Computed values

33R-silicon carbide [R3m], uniaxial [1-100] strain of -3% by PET-OMat-S (machine-learned potential) => volume 10.3 Å³ per atom [measured: unstrained SiC (P3m1): volume 10.34 Å³/atom (diffraction)]
MgCd2HgSe4 [Cm] by GLLB-SC => mean electron mass 0.12 electron masses